When η-AuSn₄ (Ccce) is calculated with r2SCAN meta-GGA, the volume per atom is 25.5 Å³/atom. Experimentally, AuSn4 (Aea2) has a volume of 24.84 Å³/atom (diffraction). When ZrNi₅Al₄ (P4/mmm) is calculated with r2SCAN+rVV10, the volume per atom is 12.5 Å³/atom. We ran DFT (PBEsol) on Y₅Zn (P4/mmm) and found that its volume per atom is 27.8 Å³/atom. When BiTeS (C2/m) is calculated with DFT (PBEsol), the volume per atom is 29.5 Å³/atom. We ran r2SCAN meta-GGA on Ba₂Sr₂HfTiS₈ (Amm2) and found that its volume per atom is 25.6 Å³/atom. We ran DFT (PBEsol) on Ir2Ni (Immm) and found that its volume per atom is 12.9 Å³/atom. We ran r2SCAN meta-GGA on Na4CdHgSn2Se8 (P-42m) and found that its volume per atom is 25.7 Å³/atom. We ran PET-OMAD-S (machine-learned potential) on Sc3Cu3SiGe2 (P-62m) and found that its volume per atom is 15.5 Å³/atom. We ran PET-MAD-S 1.6 (machine-learned potential) on SnAs4S7 (Cm) (remark: doubtful: it relaxed to a cell whose proportions differ from the given one's by over 8%) and found that its volume per atom is 25.1 Å³/atom. We ran DFT (PBEsol) on MnN (I4/m) and found that its volume per atom is 10.3 Å³/atom. When PtBiAs (P2₁3) is calculated with DFT-LDA, the volume per atom is 20.9 Å³/atom. When ordered Ta₀.₅Nb₂.₅B₄ (C2) is calculated with HSE06 hybrid DFT, the volume per atom is 10.3 Å³/atom.